Compound & Symmetry & Case & Method & Remark & Result & expt. \\
\hline
Zr$_2$W$_3$N$_5$ & R$\bar{3}$m & - & SCAN & - & calculated band gap E$_g$ 0.00 eV & - \\
ZrSe$_2$ & I4$_1$/amd & - & PBE+D3(BJ) & - & formation energy -1.19 eV/atom & - \\
Pb$_2$ZrSnO$_6$ & P4/mmm & - & HSE06@PBE & - & calculated minimum direct band gap 3.574 eV & - \\
Cd2Bi & P63/mmc & - & PBE & - & mean atomic volume 27.2 Å³ per atom & - \\
CoRuNi$_2$Ge$_4$ & Pm & -2.4% uniaxial strain along [010] & PBE & - & mean density of states in a window of roughly ±0.2 eV centred on E$_F$ 0.434 states/eV per atom & - \\
LuTe$_2$ & P4/nmm & - & r²SCAN+D4 & - & mean density of states in a window of roughly ±0.2 eV centred on E$_F$ 0.149 states/eV per atom & - \\
hcp Ag & P63/mmc & - & r²SCAN+rVV10 & - & mean density of states in a window of roughly ±0.2 eV centred on E$_F$ 0.274 states/eV per atom & - \\
CoSb$_6$Te$_2$ & P$\bar{6}$2m & - & PET-OMat-S (machine-learned potential) & - & mean atomic volume 27.0 Å³ per atom & - \\
Sr$_3$Fe$_2$O$_5$ & Immm & +1% biaxial strain in the (001) plane, other dimensions held & PBEsol & - & mean density of states in a window of roughly ±0.2 eV centred on E$_F$ 0.510 states/eV per atom; spin polarization near E$_F$ -71.58 %; maximum site-projected spin moment 2.144 μ_B; mean biaxial stress (tension positive) 2.571 GPa & Sr3Fe2O5 (Immm): ordered moment 2.76 μB (for Fe, at 1.4 K, by neutron diffraction, on a powder) \\
Ni3Ag3Sn2 & Pmm2 & +0.5% biaxial strain in the (010) plane & SevenNet-0 (machine-learned potential) & - & strain energy E$_s$ 0.217 meV/atom; mean biaxial stress (tension positive) 0.443 GPa & - \\
HfZrO4 & P-4m2 & - & r2SCAN & - & mean atomic volume 11.2 Å³ per atom & - \\
Ba$_2$HfZrO$_6$ & P4/mmm & on the lattice of Pb2HfZrO6 & PBEsol & doubtful & direction-averaged hole mass m$_h$ (harmonic mean) 1.143 m_e & - \\